{"formula": "Cu3Au-type NbIr3", "xc": "r2SCAN+rVV10", "single-crystal elastic constant C44 [GPa]": 273.9, "Voigt-Reuss-Hill Poisson ratio ν_VRH": 0.231, "polycrystalline longitudinal elastic wave velocity vl [km/s]": 5.878, "polycrystalline transverse sound velocity [km/s]": 3.478, "θD from elastic constants [K]": 468.2}
{"formula": "Au", "sg": "Fm-3m", "expt.": "C44 42.4 GPa (single crystal, 300 K), Poisson's ratio 0.412 (isotropic-solid value), longitudinal speed of sound 3240 m/s (293 K, hard-drawn), transverse speed of sound 1.2 km/s (polycrystal, 295 K), Debye temperature 170 K (fcc)", "xc": "PBE", "single-crystal elastic constant C44 [GPa]": 26.05, "Voigt-Reuss-Hill Poisson ratio ν_VRH": 0.438, "polycrystalline longitudinal elastic wave velocity vl [km/s]": 3.002, "polycrystalline transverse sound velocity [km/s]": 1.000, "θD from elastic constants [K]": 129.3}
{"formula": "TiB12C2", "sg": "R-3m", "xc": "PET-OMAD-S (machine-learned potential)", "single-crystal elastic constant C44 [GPa]": 148.2, "Voigt-Reuss-Hill Poisson ratio ν_VRH": 0.194, "polycrystalline longitudinal elastic wave velocity vl [km/s]": 12.04, "polycrystalline transverse sound velocity [km/s]": 7.417, "θD from elastic constants [K]": 1237}
{"formula": "barium vanadium niobium oxide (Ba2VNbO6)", "sg": "P4/mmm, #123", "xc": "MACE-MPA-0 (machine-learned potential)", "single-crystal elastic constant C44 [GPa]": 81.77}
{"formula": "In2GaPAs2", "sg": "P3m1, #156", "xc": "PET-OMAD-S (machine-learned potential)", "single-crystal elastic constant C44 [GPa]": 24.53, "Voigt-Reuss-Hill Poisson ratio ν_VRH": 0.296, "estimated Vickers hardness (empirical correlation) [GPa]": 4.237, "polycrystalline longitudinal elastic wave velocity vl [km/s]": 4.306, "polycrystalline transverse sound velocity [km/s]": 2.320, "θD from elastic constants [K]": 262.0}
{"formula": "molybdenum titanium niobium nitride (MoTi3Nb2N6)", "sg": "P4/mmm, #123", "xc": "PET-OMat-S (machine-learned potential)", "single-crystal elastic constant C44 [GPa]": 19.25, "Voigt-Reuss-Hill Poisson ratio ν_VRH": 0.382}
{"formula": "BiAsTe2", "sg": "P3m1", "xc": "MACE-MPA-0+D3(BJ) (machine-learned potential)", "single-crystal elastic constant C44 [GPa]": 19.53, "Voigt-Reuss-Hill Poisson ratio ν_VRH": 0.345, "polycrystalline longitudinal elastic wave velocity vl [km/s]": 3.003, "polycrystalline transverse sound velocity [km/s]": 1.459, "θD from elastic constants [K]": 157.6}
{"formula": "Mn2PCl", "sg": "P3m1", "xc": "PET-OMat-S (machine-learned potential)", "remark": "not the ground state; doubtful: it relaxed to a cell whose proportions differ from the given one's by over 8%", "single-crystal elastic constant C44 [GPa]": 9.38, "Voigt-Reuss-Hill Poisson ratio ν_VRH": 0.301, "polycrystalline longitudinal elastic wave velocity vl [km/s]": 3.164, "polycrystalline transverse sound velocity [km/s]": 1.689, "θD from elastic constants [K]": 204.0}
{"formula": "magnesium tin oxide (MgSnO2)", "sg": "P-6m2, #187", "case": "on the lattice of MgZnO2", "xc": "PBEsol", "single-crystal elastic constant C44 [GPa]": 12.86}
{"formula": "Ca3Al", "sg": "Fm-3m", "xc": "PBEsol", "single-crystal elastic constant C44 [GPa]": 27.14, "Voigt-Reuss-Hill Poisson ratio ν_VRH": 0.262, "polycrystalline longitudinal elastic wave velocity vl [km/s]": 4.927, "polycrystalline transverse sound velocity [km/s]": 2.800, "θD from elastic constants [K]": 298.1}
{"formula": "TiW2", "sg": "I4/mmm", "xc": "PET-OMAD-S (machine-learned potential)", "single-crystal elastic constant C44 [GPa]": 63.29, "Voigt-Reuss-Hill Poisson ratio ν_VRH": 0.357, "polycrystalline longitudinal elastic wave velocity vl [km/s]": 4.478, "polycrystalline transverse sound velocity [km/s]": 2.109, "θD from elastic constants [K]": 282.4}
{"formula": "Fe4Co3Ni intermetallic", "sg": "Im-3m, #229", "xc": "PBEsol", "single-crystal elastic constant C44 [GPa]": 143.6, "maximum spin magnetic moment on a single atom [μ_B]": 2.677}